- Si2CGe [No. 156]: r2SCAN meta-GGA lattice constant a 3.471 Å, lattice constant c 11.70 Å
- gamma-tellurium(IV) oxide [No. 19]: DFT (PBE) lattice constant a 4.476 Å, lattice constant b 5.111 Å, lattice constant c 8.820 Å, density 5.253 g/cm³, mean distance to the nearest neighbour 1.899 Å, shortest distance between two atoms 1.881 Å [measured: a = 4.351, b = 4.898, c = 8.576 Å (diffraction, on the paper's own axes); TeO2 (paratellurite, P43212): density = 6.018 g/cm³ (X-ray)]
- WMo3SSe7 [P3m1], Br substituting for Se (site 1 of 7), 1 in 21: PBE+D3(BJ) lattice constant a 3.258 Å, lattice constant c 25.37 Å, mean distance from the doped site to its 3 nearest neighbours 2.624 Å, change in volume per atom -0.083 %
- 3R-gallium(II) selenide, As replacing Se (site 1 of 2), under -1% of biaxial strain in the (0001) plane, 1 in 14: PBE+D3(BJ) lattice constant a 3.742 Å, lattice constant c 23.47 Å, mean distance from the doped site to its 3 nearest neighbours 2.422 Å, change in volume per atom -2.155 %
- GaAl2BAs4 [Cm]: r2SCAN meta-GGA lattice constant a 14.30 Å, lattice constant b 3.842 Å, lattice constant c 6.697 Å
- GaAl2Sb3 [No. 156]: DFT (PBEsol) lattice constant a 4.350 Å, lattice constant c 10.65 Å
- TaNbO5 [No. 26], Hf replacing Ta, 1 in 4: DFT (PBEsol) lattice constant a 3.633 Å, lattice constant b 11.95 Å, lattice constant c 5.861 Å, mean distance from the doped site to its 5 nearest neighbours 2.005 Å, change in volume per atom 5.095 %
- WSSe, sheet: DFT (PBE) lattice constant a 3.252 Å, lattice constant b 16.87 Å, height between the outermost atoms 3.436 Å
- RbBSe3 [No. 14]: r2SCAN meta-GGA lattice constant a 7.358 Å, lattice constant b 12.50 Å, lattice constant c 6.224 Å, density 3.993 g/cm³, mean distance to the nearest neighbour 2.354 Å, β of the conventional cell 104.6 ° [measured: a = 7.279, b = 12.385, c = 6.169 Å (X-ray diffraction, on the paper's own axes)]
- ordered PtS1.5Te0.5 [No. 156], Cl replacing S (site 2 of 3), 1 in 12: PBE+D3(BJ) lattice constant a 3.702 Å, lattice constant c 9.621 Å, mean distance from the doped site to its 3 nearest neighbours 2.614 Å, change in volume per atom 2.244 %
- GeSi4C5 [Imm2], B substituting for Si (site 1 of 2), 25% B: r2SCAN meta-GGA lattice constant a 3.041 Å, lattice constant b 15.20 Å, lattice constant c 4.299 Å, mean distance from the doped site to its 4 nearest neighbours 1.737 Å, change in volume per atom -6.536 %
- ordered InAs0.5Sb0.5 [No. 156], Zn replacing In (next to 3 As and 1 Sb), 12.5% Zn: DFT (PBEsol) lattice constant a 4.355 Å, lattice constant c 7.361 Å, mean distance from the doped site to its 4 nearest neighbours 2.543 Å, change in volume per atom -3.747 %
- CsBa2 [P63/mmc]: DFT-LDA lattice constant a 8.304 Å, lattice constant c 13.56 Å, density 3.344 g/cm³, mean distance to the nearest neighbour 4.379 Å, mean distance from Ba to its 6 nearest neighbours 4.154 Å
- PbPTe3, As replacing P in a sheet, 1 in 6: r2SCAN meta-GGA lattice constant a 7.472 Å, height between the outermost atoms 3.815 Å, mean distance from the doped site to its 4 nearest neighbours 2.540 Å, change in area per atom 0.185 %
- Ru5Pt [Pmmn], Ni substituting for Ru (next to 1 Pt and 11 Ru), 10% Ni: r2SCAN meta-GGA lattice constant a 2.719 Å, lattice constant b 12.85 Å, lattice constant c 4.683 Å, mean distance from the doped site to its 12 nearest neighbours 2.663 Å, change in volume per atom -1.393 %
- Rb2ZnNiCl6 [No. 147], Ba replacing Rb, 1 in 6: r2SCAN meta-GGA lattice constant a 6.964 Å, lattice constant c 5.910 Å, mean distance from the doped site to its 12 nearest neighbours 3.465 Å, change in volume per atom -1.972 %
- Nb2Si3C5 [R3m], Ta substituting for Nb (site 2 of 2), 16.7% Ta: DFT (PBEsol) lattice constant a 3.174 Å, lattice constant c 40.63 Å, mean distance from the doped site to its 4 nearest neighbours 2.051 Å, change in volume per atom 0.046 %
- ordered Ga0.75Al0.25N [No. 156], O replacing N (site 3 of 4), 1 in 16: DFT (PBE) lattice constant a 3.207 Å, lattice constant c 10.45 Å, mean distance from the doped site to its 4 nearest neighbours 2.034 Å, change in volume per atom 1.336 %
- Pd2Ge [P31m], Ga substituting for Ge (site 1 of 2), 1 in 9: DFT (PBEsol) lattice constant a 6.681 Å, lattice constant c 3.424 Å, mean distance from the doped site to its 9 nearest neighbours 2.620 Å, change in volume per atom 0.040 %
- hexagonal zinc(II) sulfide: r2SCAN meta-GGA lattice constant a 3.804 Å, lattice constant c 6.242 Å [measured: a = 3.814, c = 6.257 Å (wurtzite)]
- PAsO4 [No. 62]: PBE+D3(BJ) lattice constant a 8.343 Å, lattice constant b 5.068 Å, lattice constant c 7.250 Å, density 3.681 g/cm³, mean distance to the nearest neighbour 1.594 Å, mean spacing of the layers 4.171 Å [measured: a = 8.431, b = 5.023, c = 7.204 Å (diffraction, on the paper's own axes)]
- ordered GaP0.5Sb0.5 [No. 115], Ge replacing P, 1 in 8: DFT (PBE) lattice constant a 4.141 Å, lattice constant c 5.909 Å, mean distance from the doped site to its 4 nearest neighbours 2.492 Å, change in volume per atom 0.584 %
- CuZn [No. 166]: DFT (PBEsol) lattice constant a 2.614 Å, lattice constant c 12.51 Å
- FeCo5 [No. 8], Ru replacing Co (site 6 of 10), 5% Ru: DFT (PBEsol) lattice constant a 12.82 Å, lattice constant b 2.471 Å, lattice constant c 9.096 Å, mean distance from the doped site to its 12 nearest neighbours 2.477 Å
- In2Y3Al3N8 [No. 6]: DFT (PBE) lattice constant a 6.277 Å, lattice constant b 3.479 Å, lattice constant c 10.53 Å, density 4.978 g/cm³, mean distance to the nearest neighbour 2.025 Å, β of the conventional cell 90.57 °
- In3Ga2Al3N8 [Pm], C substituting for N (site 5 of 8), 12.5% C: r2SCAN meta-GGA lattice constant a 5.806 Å, lattice constant b 3.243 Å, lattice constant c 10.80 Å, mean distance from the doped site to its 4 nearest neighbours 2.053 Å, change in volume per atom 2.008 %
- SbTiNbO6 [No. 2], N replacing O (site 4 of 6), 8.33% N: r2SCAN meta-GGA lattice constant a 4.869 Å, lattice constant b 5.543 Å, lattice constant c 8.697 Å, mean distance from the doped site to its 3 nearest neighbours 2.084 Å, change in volume per atom 1.753 %
- FeCoGaAl [No. 99], Zn replacing Ga, 1 in 8: DFT (PBE) lattice constant a 2.873 Å, lattice constant c 5.756 Å, mean distance from the doped site to its 8 nearest neighbours 2.489 Å, change in volume per atom 0.151 %
- Ga5AlP5As [No. 1]: DFT (PBEsol) lattice constant a 3.862 Å, lattice constant b 6.811 Å, lattice constant c 10.21 Å, density 4.036 g/cm³, mean distance to the nearest neighbour 2.310 Å, mean distance from Al to its 4 nearest neighbours 2.414 Å
- niobium subcarbide [No. 164]: DFT (PBE) lattice constant a 3.131 Å, lattice constant c 4.981 Å, density 7.766 g/cm³, mean distance to the nearest neighbour 2.194 Å, shortest distance between two atoms 2.194 Å [measured: a = 3.122, c = 4.964 Å (Mo2C type), density = 7.85 g/cm³ (Mo2C type, x-ray)]
- ScHfCN [No. 160], O replacing N, 14.3% O: DFT (PBE) lattice constant a 3.251 Å, lattice constant c 15.94 Å, mean distance from the doped site to its 6 nearest neighbours 2.347 Å, change in volume per atom 0.037 %
- boron monophosphide [No. 194]: rev-vdW-DF2 lattice constant a 3.210 Å, lattice constant c 7.101 Å, density 2.190 g/cm³, mean distance to the nearest neighbour 1.853 Å, mean spacing of the layers 3.551 Å [measured: BP (F-43m): density = 2.9 g/cm³]